Computed values

DFT (PBE) gives LiBaBi in P6_3/mmc a calculated direct band gap of 0.64 eV.
hybrid DFT (HSE06) predicts that LaNbO4 in I41/amd has a calculated direct band gap of 5.85 eV. As measured, LaNbO4 (monoclinic fergusonite, C2/c) has a band gap of 4.35 eV (powder, UV-vis diffuse reflectance).
hybrid DFT (HSE06) gives CsInSn2Te6 in P-31m a calculated direct band gap of 0.82 eV.
hybrid DFT (HSE06) gives SrB2P2O9 in C2 a calculated direct band gap of 7.46 eV.
hybrid DFT (HSE06) predicts that CsAu2Sb in Fd-3m has a calculated direct band gap of 1.65 eV.
r2SCAN+rVV10 predicts that CrOF2 in Cc has a calculated direct band gap of 0.30 eV.
r2SCANh predicts that Cs2ZnSiO4 in Imm2 has a calculated direct band gap of 4.97 eV, a mass density of 4.12 g/cm³ and a ΔE vs. competing phases of 75 meV per atom.
hybrid DFT (HSE06) predicts that Na3Mg2PBr4 in R-3m has a calculated direct band gap of 3.48 eV.
r2SCAN+U gives WReF8 in Cmmm a calculated direct band gap of 1.05 eV.
r2SCANh gives Mg3BN3 in P4/mmm a calculated direct band gap of 1.53 eV, a mass density of 2.81 g/cm³ and a ΔE vs. competing phases of 69 meV per atom. Measurements on Mg3BN3 (hexagonal, Mg3BN3(I), low-pressure phase, P63/mmc) find a density of 2.39 g/cm³.
hybrid DFT (HSE06) predicts that La2MoO6 in I-42m has a calculated direct band gap of 5.15 eV. As measured, it has a band gap of 3.65 eV (powder, absorption edge from reflection spectrum).
HSEsol predicts that chalcopyrite AgAlTe2 has a calculated direct band gap of 2.09 eV, a mass density of 5.43 g/cm³ and a ΔE vs. competing phases of -61 meV per atom. Experimentally, it has a band gap of 2.27 eV.